Crystal & Symmetry & Case & experiment & Theory & Remark & Theoretical band gap [eV] \\
\hline
Ge9Si & #160 & under biaxial strain of -1.5% in the (0001) plane & - & PBE0 & doubtful: the k-mesh, or the interpolation on it, may be too coarse & 1.49 \\
O8SiSnTi2 & #35 & - & - & HSEsol & - & 3.33 \\
MgPb3Se2Te2 & #156 & - & - & DFT-HSE06 & - & 1.14 \\
AuBiTe2 & #160 & - & - & DFT-PBE & - & 0.00 \\
tantalum pentoxide & #55 & - & Ta2O5 (Amm2): band gap = 4.0 eV (powder, diffuse reflectance) & DFT-PBEsol & - & 2.96 \\
MoSe8Sn2V & #6 & - & - & rev-vdW-DF2 & - & 0.00 \\
CuAuO2 & R-3m & at 6 GPa & - & DFT (LDA) & - & 0.00 \\
SmAsO4 & I41/a & -3.6% uniaxial strain along [100] & - & HSE03 & - & 3.84 \\
HfO4Sn & #51 & - & - & PBE0 & - & 5.34 \\
Al4TeSe2S & P3m1 & - & - & r²SCAN+rVV10 & - & 1.14 \\
Li2TaNbO6 & R-3 & +2% biaxial strain in the (0001) plane, other dimensions held & - & HSE06@PBE & - & 4.69 \\
As2LaLiV & #47 & spin-polarized, FM & - & DFT-PBEsol & - & 0.00 \\
tungsten triselenide & #130 & - & - & DFT-HSE06 & - & 1.08 \\
Hf2ZrO6 & Immm & at 6 GPa & - & HSE06@PBE & - & 5.56 \\
F3N3Pb2Zr2 & #47 & at p = 15 GPa & - & DFT-PBEsol & - & 0.00 \\
AsHLi4 & #88 & - & - & HSE06@PBE & - & 1.57 \\
Pb2SeTe & #99 & -0.5% uniaxial deformation along [001] & unstrained PbSe0.5Te0.5 (alloy, Fm-3m): band gap = 0.3 eV (300 K, optical gap) & DFT-r2SCAN & - & 0.63 \\
Ta5W3 & #10 & - & - & SCAN & - & 0.00 \\
HfNb3Si4 & #25 & - & - & PW91 & - & 0.00 \\
Ba2O6SnTi & #25 & - & - & DFT-r2SCAN & - & 2.71 \\
Al2BiO6Sc & #121 & at p = 10 GPa & - & DFT-PBE & - & 2.87 \\
altaite (lead telluride) & - & - & band gap = 0.29 eV (cubic, 300 K) & PBE+SOC & doubtful: the gap is so narrow that the bands may be crossed or inverted & 0.10 \\
Mo3NbSe8 & #25 & - & - & LAK & - & 0.00 \\
sodium oxide & #224 & - & - & DFT-HSE06 & - & 1.81 \\
BN2Sb & #164 & using the AlBN2 cell parameters & - & DFT (LDA) & - & 0.52 \\
O4SiSn & #65 & using the SnGeO4 cell parameters & - & DFT-PBEsol & doubtful: two programs disagree under PBEsol & 1.08 \\
WMoS4 & P-6m2 & - & WMoS4 (alloy, P63/mmc): band gap = 1.4 eV (photoluminescence at ambient conditions) & GW (G0W0@PBE) & - & 1.30 \\
K5AgTe3 & P-62m & - & - & DFT (LDA) & - & 1.01 \\
AlAsInP & #6 & +3% uniaxial deformation along [010] & - & rev-vdW-DF2 & - & 0.88 \\
Mo2Se3Te & P3m1 & -3% biaxial strain in the (0001) plane, other dimensions held & Mo2Se3Te (alloy, P63/mmc): optical gap = 1.42 eV (1 layer, photoluminescence peak) & DFT-HSE06 & - & 1.04 \\
GaInP2 & #156 & -3% axial strain along [1-100] at fixed cross-section & unstrained Ga0.5In0.5P (alloy, F-43m): band gap = 1.98 eV & GLLB-SC & - & 1.28 \\
sodium peroxide & #189 & - & - & RPBE & - & 2.14 \\